| compound | space group | system | theory | remark | result | experiment |
|---|---|---|---|---|---|---|
| RbNaO | F-43m | - | HSE | - | calculated direct band gap 3.136 eV; optical transition energy (median) 8.673 eV | - |
| In2CoNiSb2 | R3m | biaxial ε∥ = -0.5%, (10-10) plane | HSE | - | density of electronic states g(E) within roughly 0.2 eV on either side of the Fermi level 0.223 states/eV per atom; E_strained − E_unstrained 0.423 meV per atom; mean in-plane normal stress in the tension-positive convention -0.716 GPa | - |
| Zr3S3Se2Te | Cm | - | r²SCAN+D3(BJ) | - | distance from selenium to the closest atom in its first coordination shell 2.662 Å; maximum distance from Se to its first-shell neighbors 2.717 Å | - |
| YTi2Rh3 | P4/mmm | - | r²SCAN | - | crystallographic density Dx 8.283 g/cc; average nearest-neighbor distance 2.687 Å; lattice constant a 3.090 Å; cell parameter along the c axis 10.36 Å; average distance from the Ti site to its 8 nearest neighbors 2.649 Å | - |
| RhSbO4 | Cmmm | - | r²SCAN | - | density of electronic states g(E) within roughly 0.2 eV on either side of the Fermi level 0.093 states/eV per atom | - |
| LiIrSe2 | R-3m | cell parameters taken from LiIrS2 | r²SCAN | doubtful: two programs disagree under PBEsol | static εr 19 | - |
| C5P4 | R3c | external pressure of 1.5 GPa | B3LYP | - | calculated direct band gap 3.518 eV | - |
| LaRuRh2B | P4/mmm | - | revTPSS | - | calculated bandgap energy 0.0 eV | - |
| Ga3AlN2Sb2 | Cmm2 | - | LDA | without LO-TO splitting | highest Γ-point phonon frequency 668 cm^-1 | - |
| LuZrPd2Sb2 | P-3m1 | - | PBEsol+SOC | - | calculated bandgap energy 0.0 eV | - |
| I8BrCl3 | P1 | - | HSE06+D3(BJ) | - | compression modulus 9 GPa | - |
| W2IrRh | Cmmm | - | r²SCAN | doubtful | average band velocity magnitude at EF 7.046 10⁵ m/s | - |
| Hf2As3S | P4mm | - | revTPSS | - | V/N 18 Å^3/atom | - |
| Rb2GeAs2 | Ibam | - | PET-MAD-S 1.6 (machine-learned potential) | - | V/N 34 Å^3/atom | - |
| inverse Heusler Fe2NiSi | - | - | optB88-vdW | - | magnetic moment per atom 1.1 μB per atom | saturation moment per atom = 1.025 μB (inverse Heusler, Hg2CuTi type, SQUID magnetometry) |
| La2OSe2 | Ibam | - | AM05 | - | calculated bandgap energy 0.7 eV | - |
| pyrochlore Lu2V2O7 | Fd-3m | -1.2% uniaxial strain along [110] | GGA-PBEsol | - | V/N 11 Å^3/atom | - |
| ZnScGaS3Te | P1 | - | r²SCAN | - | formation energy from the elements -1.1 eV/atom | - |
| MgAg2Sn | P4/mmm | - | MS1 | - | density of electronic states g(E) within roughly 0.2 eV on either side of the Fermi level 0.287 states/eV per atom | - |
| CuInSiS4 | I-4 | +1% biaxial strain in the (001) plane, other dimensions held | revM06 | - | calculated direct band gap 4.491 eV | - |
| MgZrCuAg | F-43m | cell parameters taken from MgZrAuAg | LDA (VWN) | - | density of electronic states g(E) within roughly 0.2 eV on either side of the Fermi level 0.551 states/eV per atom; average band velocity magnitude at EF 4.384 10⁵ m/s | - |
| Pd3CuSn2 | P4/mmm | - | r²SCAN | - | formation energy from the elements -0.3 eV/atom | - |
| BaAlCu2 | R3m | - | r²SCAN+D3(BJ) | - | V/N 23 Å^3/atom | - |
| Ca4AsSe2Cl | I4/mmm | - | r²SCAN+D3(BJ) | - | V/N 26 Å^3/atom | - |
| LiNbPtCd | F-43m | - | GGA-PBEsol | - | frequency of the lowest Γ-point optical mode (negative values denote imaginary frequencies) 166.1 cm^-1; birefringence (ne − no) 0.000 | - |
| MgNi2Ga | P4/mmm | - | SevenNet-l3i5 (machine-learned potential) | - | frequency of the lowest Γ-point optical mode (negative values denote imaginary frequencies) 144.0 cm^-1 | - |
| LaPdInGa2 | F222 | - | MACE-MPA-0 (machine-learned potential) | - | V/N 21 Å^3/atom | - |
| MnZn3Te4 | P-42m | - | r²SCAN | - | V/N 29 Å^3/atom | - |
| K3NaC4N4 | Fmm2 | - | r²SCAN | - | V/N 21 Å^3/atom | - |
| ordered Sn0.5Ge2.5C | R3m | biaxial ε∥ = -0.75%, (0001) plane | r²SCAN | - | lattice constant a 3.705 Å; cell parameter along the c axis 37.36 Å; crystallographic density Dx 5.674 g/cc; average nearest-neighbor distance 2.125 Å; distance from carbon to the closest atom in its first coordination shell 1.540 Å; maximum distance from C to its first-shell neighbors 1.540 Å | - |
| TaVMoRu | P4mm | biaxial ε∥ = +1.5%, (100) plane | GGA-PBEsol | - | frequency of the lowest Γ-point optical mode (negative values denote imaginary frequencies) 116.3 cm^-1 | - |
| Hf3Zr | Pmm2 | - | TPSS | - | calculated bandgap energy 0.0 eV | - |